Calculated properties

With PET-OMat-S (machine-learned potential), we obtain for frohbergite (iron ditelluride) (ε_[010] = -2%, uniaxial) (remark: without LO-TO splitting) a highest phonon wavenumber at q = 0 (without LO–TO splitting) of 273 cm-1.
As measured, unstrained CuInS2 (I-42d) has a highest zone-centre phonon of 328 cm⁻¹ (infrared spectroscopy). Calculations on CuAu-ordered copper indium disulfide (ε_[100] = +1%, uniaxial) with DFT (PBE) (remark: without LO-TO splitting) yield a highest phonon wavenumber at q = 0 (without LO–TO splitting) of 287 cm-1.
With SevenNet-l3i5 (machine-learned potential), we obtain for V2MgCdO7 (C2, No. 5) (remark: without LO-TO splitting) a highest phonon wavenumber at q = 0 (without LO–TO splitting) of 884 cm-1.
Calculations on rock-salt YAs (Fm-3m) (-0.75% uniaxial strain along [001]) with CHGNet 0.3.0 (machine-learned potential) (remark: without LO-TO splitting) yield a highest phonon wavenumber at q = 0 (without LO–TO splitting) of 119 cm-1.
With DFT (PBE), we obtain for GaAlNP (P3m1) (remark: without LO-TO splitting) a highest phonon wavenumber at q = 0 (without LO–TO splitting) of 647 cm-1.
Calculations on titanium monosilicide (Cmmm, No. 65) (ε_biax = +1.5% in the (001) plane) with DFT (PBEsol) (remark: without LO-TO splitting) yield a highest phonon wavenumber at q = 0 (without LO–TO splitting) of 367 cm-1.
With SevenNet-0 (machine-learned potential), we obtain for RuLaSi (P4/nmm, No. 129) (ε_biax = -4.5% in the (001) plane) (remark: without LO-TO splitting) a highest phonon wavenumber at q = 0 (without LO–TO splitting) of 334 cm-1.
Calculations on Al4In3As3Sb4 (R3m, No. 160) with PET-OMAD-S (machine-learned potential) (remark: without LO-TO splitting) yield a highest phonon wavenumber at q = 0 (without LO–TO splitting) of 349 cm-1.
Calculations on Zr3Te2S (R32, No. 155) (ε_biax = +0.8% in the (0001) plane) with PET-OMat-S (machine-learned potential) (remark: without LO-TO splitting) yield a highest phonon wavenumber at q = 0 (without LO–TO splitting) of 239 cm-1.
In experiments on unstrained HfO2 (P21/c), the highest zone-centre phonon is 773 cm⁻¹ (Raman scattering). Calculations on hafnium dioxide (P4_2/nmc, No. 137) (+1.6% (001) biaxial strain, out-of-plane dimension fixed) with DFT (PBEsol) (remark: without LO-TO splitting) yield a highest phonon wavenumber at q = 0 (without LO–TO splitting) of 645 cm-1.
With MACE-MPA-0 (machine-learned potential), we obtain for PbSc2SrO6 (P4/mmm, No. 123) (remark: without LO-TO splitting) a highest phonon wavenumber at q = 0 (without LO–TO splitting) of 606 cm-1.
Calculations on Pb2SSe (P-4m2, No. 115) with LAK (remark: without LO-TO splitting) yield a highest phonon wavenumber at q = 0 (without LO–TO splitting) of 193 cm-1.
Calculations on PdNiSi2 (P2_1/m, No. 11) with SevenNet-l3i5 (machine-learned potential) (remark: without LO-TO splitting) yield a highest phonon wavenumber at q = 0 (without LO–TO splitting) of 364 cm-1.
Calculations on Ti3ZrSi4 (Pm, No. 6) with PET-OMat-S (machine-learned potential) (remark: without LO-TO splitting) yield a highest phonon wavenumber at q = 0 (without LO–TO splitting) of 427 cm-1.
When ZnTe (F-43m) is measured, the highest zone-centre phonon is 177 cm⁻¹ (zinc blende, single crystal, 300 K, off-resonance Raman). With r2SCAN meta-GGA, we obtain for cubic zinc telluride (remark: without LO-TO splitting) a highest phonon wavenumber at q = 0 (without LO–TO splitting) of 176 cm-1.
Calculations on In2PAs (P3m1, No. 156) with PBEsol+D3(BJ) (remark: without LO-TO splitting) yield a highest phonon wavenumber at q = 0 (without LO–TO splitting) of 317 cm-1.